Computed values

Compound & Symmetry & System & lab value & Theory & Remark & Result \\
\hline
Ga1 In3 N3 Sb1 & P3m1 & [0001] axis strained uniaxially by +1.5% & - & LDA & - & D(E) averaged from about 0.2 eV below to about 0.2 eV above E$_F$ 0.192 states/eV per atom \\
Ag3 Pt4 Sn1 & I4/mmm & biaxially strained by +1.2% in the (110) plane & - & AM05 & doubtful: the k-mesh, or the interpolation on it, may be too coarse & D(E) averaged from about 0.2 eV below to about 0.2 eV above E$_F$ 0.362 states/eV per atom \\
rutile WO2 & P42/mnm & - & - & HSE12s & - & D(E) averaged from about 0.2 eV below to about 0.2 eV above E$_F$ 0.154 states/eV per atom \\
La4RhAg3 & Pmm2 & - & - & PBEsol & - & D(E) averaged from about 0.2 eV below to about 0.2 eV above E$_F$ 0.923 states/eV per atom \\
Nb4Cu3Rh & Pmmm & on the lattice of Nb4Ir3Rh & - & r²SCAN+rVV10 & - & D(E) averaged from about 0.2 eV below to about 0.2 eV above E$_F$ 0.841 states/eV per atom \\
Al6 Cu1 Mo2 Ni1 & Amm2 & - & - & r2SCAN & doubtful & D(E) averaged from about 0.2 eV below to about 0.2 eV above E$_F$ 0.407 states/eV per atom \\
Ni1 P2 Si1 & P$\bar{4}$m2 & - & - & LDA & - & D(E) averaged from about 0.2 eV below to about 0.2 eV above E$_F$ 0.391 states/eV per atom; average electron speed at the Fermi level 5.343 10⁵ m/s \\
Au1 Ge1 Rh2 & Fm$\bar{3}$m & keeping the Rh$_2$CuGe lattice & - & PBEsol+SOC & - & D(E) averaged from about 0.2 eV below to about 0.2 eV above E$_F$ 0.484 states/eV per atom; average electron speed at the Fermi level 4.119 10⁵ m/s; isotropic shear modulus μ (Hill approximation) 41.78 GPa; Hill Young's modulus E$_H$ 121.0 GPa; elastic modulus C$_{11}$ 436.0 GPa; elastic modulus C$_{12}$ 368.8 GPa \\
hexagonal close-packed aluminum & - & - & Al (Fm-3m): Young's modulus = 69 GPa (293 K); Al (fcc, Fm-3m): shear modulus = 25 GPa (298 K) & LDA & - & D(E) averaged from about 0.2 eV below to about 0.2 eV above E$_F$ 0.422 states/eV per atom; average electron speed at the Fermi level 14.68 10⁵ m/s; isotropic shear modulus μ (Hill approximation) 25.78 GPa; Hill Young's modulus E$_H$ 70.19 GPa; elastic modulus C$_{11}$ 135.3 GPa; elastic modulus C$_{12}$ 65.16 GPa \\
Ba1 Hf1 O6 Ti2 & P4/mmm & - & - & rMS-RPBEl & - & D(E) averaged from about 0.2 eV below to about 0.2 eV above E$_F$ 0.464 states/eV per atom \\
Mg5 Ti3 & Pmmm & - & - & PBEsol & - & D(E) averaged from about 0.2 eV below to about 0.2 eV above E$_F$ 0.985 states/eV per atom; degree of spin polarisation around E$_F$ -2.98 %; maximum atom-resolved spin moment 0.575 μ_B \\
Hg2SiGe2 & Cm & on the lattice of Sn2SiGe2 & - & r2SCAN & - & D(E) averaged from about 0.2 eV below to about 0.2 eV above E$_F$ 0.403 states/eV per atom \\
Heusler GdAg$_2$In & - & - & - & vdW-DF-cx+U+SOC & - & D(E) averaged from about 0.2 eV below to about 0.2 eV above E$_F$ 0.353 states/eV per atom; maximum atom-resolved spin moment 6.884 μ_B; maximum absolute site-resolved orbital moment m$_{orb}$ 0.001 μ_B \\
Ba2 Co1 O6 W1 & Fm$\bar{3}$m & - & ordered moment = 2 μB (cubic double perovskite, rock-salt ordered, powder, for Co, 2 K, neutron diffraction) & TPSS & - & D(E) averaged from about 0.2 eV below to about 0.2 eV above E$_F$ 0.489 states/eV per atom; degree of spin polarisation around E$_F$ -99.99 %; maximum atom-resolved spin moment 2.613 μ_B \\
C3 In2 Ta5 & R$\bar{3}$m & - & - & PBEsol & - & D(E) averaged from about 0.2 eV below to about 0.2 eV above E$_F$ 0.305 states/eV per atom \\
Al5 N2 P2 Sb1 & R3m & keeping the Ga$_5$N$_2$P$_2$Sb lattice & - & r2SCAN & doubtful & D(E) averaged from about 0.2 eV below to about 0.2 eV above E$_F$ 0.161 states/eV per atom \\
Ag1 Au2 Bi1 Ca4 & R$\bar{3}$m & - & - & LDA & - & D(E) averaged from about 0.2 eV below to about 0.2 eV above E$_F$ 0.429 states/eV per atom \\
Co3 Rh2 & Fmmm & at 5 GPa & - & PBEsol & - & D(E) averaged from about 0.2 eV below to about 0.2 eV above E$_F$ 1.616 states/eV per atom; degree of spin polarisation around E$_F$ -48.72 %; maximum atom-resolved spin moment 1.765 μ_B \\
Co2 Fe1 Ni2 & R3m & biaxially strained by +0.75% in the (0001) plane & - & r2SCAN & - & D(E) averaged from about 0.2 eV below to about 0.2 eV above E$_F$ 1.004 states/eV per atom; degree of spin polarisation around E$_F$ -74.15 %; maximum atom-resolved spin moment 2.787 μ_B \\
Mo2 Si1 & P$\bar{3}$1m & +1.5% biaxial strain in (0001), no Poisson relaxation & - & r2SCAN & - & D(E) averaged from about 0.2 eV below to about 0.2 eV above E$_F$ 0.443 states/eV per atom; energy relative to the unstrained structure 7.570 meV/atom; average in-plane stress (σ$_{xx}$ + σ$_{yy}$)/2 (tensile > 0) 4.681 GPa \\
Cr2 Hf1 N5 Ti2 & R3m & biaxially strained by +2.4% in the (0001) plane & - & LDA & - & D(E) averaged from about 0.2 eV below to about 0.2 eV above E$_F$ 0.420 states/eV per atom; degree of spin polarisation around E$_F$ 10.20 %; maximum atom-resolved spin moment 2.490 μ_B \\
Co4 In5 Mn1 & P4/mmm & - & - & PBEsol & - & D(E) averaged from about 0.2 eV below to about 0.2 eV above E$_F$ 0.626 states/eV per atom; degree of spin polarisation around E$_F$ -2.54 %; maximum atom-resolved spin moment 3.047 μ_B; magnetocrystalline anisotropy K per atom (K > 0 for an easy axis) 0.061 meV/atom; magnetocrystalline anisotropy energy per unit volume (positive values favor an easy axis) 0.658 MJ/m³; orbital magnetic moment of the most magnetic element 0.027 μ_B \\
Ca2ScMoO6 & C2/m & - & - & LDA & - & D(E) averaged from about 0.2 eV below to about 0.2 eV above E$_F$ 0.396 states/eV per atom \\
Ta2Fe3Ni4 & C2/m & - & - & mBEEF & - & D(E) averaged from about 0.2 eV below to about 0.2 eV above E$_F$ 0.687 states/eV per atom; degree of spin polarisation around E$_F$ -43.23 %; maximum atom-resolved spin moment 2.589 μ_B \\
Al3 As1 Ga1 Sb3 & P3m1 & +2% biaxial strain in (10$\bar{1}$0), no Poisson relaxation & - & r²SCAN-L & doubtful: the k-mesh, or the interpolation on it, may be too coarse & D(E) averaged from about 0.2 eV below to about 0.2 eV above E$_F$ 0.027 states/eV per atom \\
Bi1 Sc2 Se1 & Pmmn & - & - & vdW-DF3-opt1 & - & D(E) averaged from about 0.2 eV below to about 0.2 eV above E$_F$ 0.511 states/eV per atom \\
A15 V$_3$Sn & Pm$\bar{3}$n & biaxially strained by -0.5% in the (111) plane & - & rev-vdW-DF2 & doubtful: the average over energy may be far from the value at the Fermi level itself, and can even change the other way & D(E) averaged from about 0.2 eV below to about 0.2 eV above E$_F$ 1.636 states/eV per atom \\
Fe4AlSi3 & P4/mmm & -1.6% biaxial strain in the (100) plane & - & r2SCAN & - & D(E) averaged from about 0.2 eV below to about 0.2 eV above E$_F$ 0.330 states/eV per atom; energy relative to the unstrained structure 9.610 meV/atom; average in-plane stress (σ$_{xx}$ + σ$_{yy}$)/2 (tensile > 0) -9.479 GPa \\
Al4 Cu1 Ru1 & C2/m & [100] axis strained uniaxially by -3% & - & PBEsol & - & D(E) averaged from about 0.2 eV below to about 0.2 eV above E$_F$ 0.215 states/eV per atom; energy relative to the unstrained structure 9.019 meV/atom; σ (uniaxial, tension positive) -6.851 GPa \\
Ga4SeTe5 & Imm2 & - & - & PBEsol & - & D(E) averaged from about 0.2 eV below to about 0.2 eV above E$_F$ 0.452 states/eV per atom \\
Cu1 Ge2 Pt1 Sr1 & I$\bar{4}$m2 & - & - & OFR2 & - & D(E) averaged from about 0.2 eV below to about 0.2 eV above E$_F$ 0.482 states/eV per atom \\
Al5 Rh2 Ti1 & P2/m & - & - & rMS-RPBEl & - & D(E) averaged from about 0.2 eV below to about 0.2 eV above E$_F$ 0.479 states/eV per atom \\